DFT results

indium sulfide InS (#166), two-dimensional structure, 3-layer by OFR2 -> theoretical minimum direct band gap 1.331 eV; vs experimental value: bulk InS (orthorhombic, Pnnm): smallest direct gap 2.58 eV (single crystal, 10 K, optical absorption)
NbTa2AsP2, (010) thin film, ~15 Å thick ({10-10} of the parent hexagonal lattice), outermost Ta replaced by W by HSE06 -> theoretical energy band gap 0.00 eV
Zr-Au-Ag compound Zr2AuAg (#139), (100) slab, 6.3 Å slab by mTASK (remark: doubtful) -> electronic DOS in a window of about ±0.2 eV centered on the Fermi energy 1.001 states/eV per atom
Fe-Co-Pt compound FeCo2Pt (#99) by GGA-PBEsol -> unit-cell parameter a 2.623 Å, c 6.960 Å